We ran rev-vdW-DF2 on TaNbS₂Te₂ [P3m1, No. 156] (remark: doubtful: the average over energy may be far from the value at the Fermi level itself, and can even change the other way) and found that its density of states within about 0.4 eV of the Fermi level is 0.766 states/eV per atom.
We ran GFN1-xTB (tight binding) on Ga₄P₂AsSb [Cm, No. 8] and found that its bulk modulus is 62 GPa.
When KGeSb [P6₃mc, No. 186] is calculated with DFT (LDA) (remark: doubtful: the gap is so narrow that the bands may be inverted), the hole mass (harmonic mean over directions) is 0.206 m_e.
When a 2D sheet of WSeTe (untwisted bilayer, Te facing a hollow of the other layer) is calculated with PBE+D3(BJ), the theoretical band gap is 0.9 eV.
When CsSnIClBr [Pmm2, No. 25] ((2+2) SL) is calculated with PET-OMat-S (machine-learned potential), the volume is 43 Å³ per atom.
In the lab, AgCl (Fm-3m) shows a volume of 21.33 Å³/atom (diffraction). When rocksalt AgCl is calculated with DFT (PBEsol), the volume is 20 Å³ per atom.
When titanium tin selenide (TiSnSe₄) [I-4, No. 82] ((1+1) SL) is calculated with PW91, the mean electron effective mass is 0.64 electron masses.
When HfNbCN [R3m] (4 + 4 superlattice) is calculated with DFT (r2SCAN), the density is 10.74 g/cm³, the mean distance to the nearest neighbour is 2.232 Å, the lattice constant a is 3.198 Å, the lattice constant c is 62.27 Å, the mean distance from Hf to its 6 nearest neighbours is 2.268 Å and the mean distance from Nb to its 6 nearest neighbours is 2.246 Å.
When NaAgCl2 [P4/mmm] (1 + 1 superlattice) is calculated with DFT (PBEsol), the elastic Debye temperature is 218.5 K.
When EuCd2SbAs [P-3m1] (2 + 2 superlattice) is calculated with MACE-MPA-0 (machine-learned potential), the elastic constant C44 is 12.72 GPa.
We ran DFT (r2SCAN) on YScAl2N4 [Cm] and found that its mean distance from Al to its 6 nearest neighbours is 2.178 Å.
When Mg2LiAu [P-3m1] (3 + 3 superlattice) is calculated with SevenNet-l3i5 (machine-learned potential), the volume is 19 Å³ per atom.
When CrN [P63/mmc] is calculated with DFT (r2SCAN), the theoretical band gap is 0.0 eV.
When Be₂Br₃Cl [Cm, No. 8] is calculated with DFT (LDA) (remark: doubtful: it includes the strain energy of another functional's geometry), the formation energy is -1.4 eV per atom.
We ran DFT (LDA) on a 2D sheet of scandium gallium sulfide (ScGaS₃) (remark: doubtful) and found that its ionization potential is 5.2 eV.
We ran PET-OMat-S (machine-learned potential) on nickel tin bismuth antimonide (Ni₃Sn₂BiSb) [Pm, No. 6] ((2+2) SL) and found that its formation energy is -0.1 eV per atom.
In experiments on PdCl2 (phase not stated), the formation enthalpy is -198.7 kJ/mol (298 K). When palladium chloride (PdCl₂) [R-3m, No. 166] is calculated with vdW-DF-cx, the formation energy is -0.5 eV per atom.
When Ta₃Nb₃As₂P₄ [Imm2, No. 44] ((1+1) SL) is calculated with SevenNet-0 (machine-learned potential), the shear modulus (Hill average) is 61.20 GPa, the Young's modulus (Hill average) is 164.0 GPa, the highest zone-centre vibration of the computed cell is 337.0 cm⁻¹, the Poisson's ratio (Hill average) is 0.340, the longitudinal speed of sound in a polycrystal is 5.287 km/s and the transverse speed of sound in a polycrystal is 2.603 km/s.
We ran DFT (LDA) on MoVS₂Se₂ [P3m1, No. 156] (remark: doubtful: it includes the strain energy of another functional's geometry) and found that its formation energy is -0.9 eV per atom.
We ran PBE+D3(BJ) on Nb₂S₂TeSe [R3m, No. 160] ((1+1) SL) and found that its density is 6.128 g/cm³, its mean distance to the nearest neighbour is 2.539 Å, its lattice constant a is 3.409 Å, its lattice constant c is 36.88 Å, its mean distance from Se to its 3 nearest neighbours is 2.612 Å and its mean distance from Te to its 3 nearest neighbours is 2.802 Å.
When manganese iron tungsten silicide (MnFeW₂Si₄) [Pmc2₁, No. 26] ((2+2) SL) is calculated with RPBE, the net magnetic moment is 0.2 μB per atom.
We ran revPBE on beryllium iron nickel silicide (BeFeNiSi) [F-43m, No. 216] and found that its density of states within about 0.4 eV of the Fermi level is 0.454 states/eV per atom.
In the lab, SiO2 (Fd-3m) shows a volume of 15.04 Å³/atom (diffraction). We ran rigid-ion Morse (force field) on β-cristobalite SiO₂ [Fd-3m, No. 227] and found that its volume is 17 Å³ per atom.
When ZrNbHfCN2 [Pmmn] (2 + 2 superlattice) is calculated with PET-OMat-S (machine-learned potential), the bulk modulus is 249 GPa.